AgCuAsO4 [I-4, #82], under +4.5% shear between [100] and [001] by SevenNet-0 (machine-learned potential) (remark: without LO-TO splitting) => highest optical phonon frequency at Γ 694 1/cm
Li4RaSb2 [R-3m, #166], (0001) biaxial strain, ε∥ = +1%, ε⊥ = 0 by HSE06 (remark: without LO-TO splitting) => highest optical phonon frequency at Γ 347 1/cm
Ni6Ga4MgAl [I4/mmm, #139] by r²SCAN (remark: without LO-TO splitting) => highest optical phonon frequency at Γ 348 1/cm
VCuGa2 [P4/mmm, #123] by PBEsol (remark: without LO-TO splitting) => highest optical phonon frequency at Γ 290 1/cm
Fe2CoPd2Ni [P4mm, #99] by EAM (force field) (remark: without LO-TO splitting) => highest optical phonon frequency at Γ 285 1/cm
Cd2Hg2ZnSe5 [R3m], -1.2% biaxial strain in the (10-10) plane by PET-OMat-S (machine-learned potential) (remark: without LO-TO splitting) => highest optical phonon frequency at Γ 208 1/cm
Ga2SeS [R3m], +0.5% uniaxial strain along [1-100] by HSE06+D3(BJ) (remark: without LO-TO splitting) => highest optical phonon frequency at Γ 357 1/cm; vs expt.: unstrained GaSe0.5S0.5 (alloy, layered hexagonal, P63/mmc): highest zone-centre phonon 340 cm⁻¹ (Raman spectroscopy)
SiGe [P-6m2] by PET-OMat-S (machine-learned potential) (remark: without LO-TO splitting) => highest optical phonon frequency at Γ 448 1/cm; vs expt.: Si0.5Ge0.5 (diamond-type random alloy, Fd-3m): highest zone-centre phonon 490 cm⁻¹ (film, 300 K, Raman scattering)
WSi2 [P6_422, #181], at the lattice parameters of MnSi2 by r²SCAN (remark: without LO-TO splitting) => highest optical phonon frequency at Γ 526 1/cm; vs expt.: WSi2 (I4/mmm): highest zone-centre phonon 450 cm⁻¹ (film, Raman scattering)
Fe3SnAl2 [P4/mmm, #123], at the lattice parameters of Fe3GaAl2 by PBEsol (remark: without LO-TO splitting) => highest optical phonon frequency at Γ 389 1/cm
Ta3Rh5 [Cmmm], +0.8% biaxial strain in the (001) plane by r²SCAN (remark: without LO-TO splitting) => highest optical phonon frequency at Γ 209 1/cm
FeAlH6 [R-3] by PBEsol (remark: without LO-TO splitting) => highest optical phonon frequency at Γ 1922 1/cm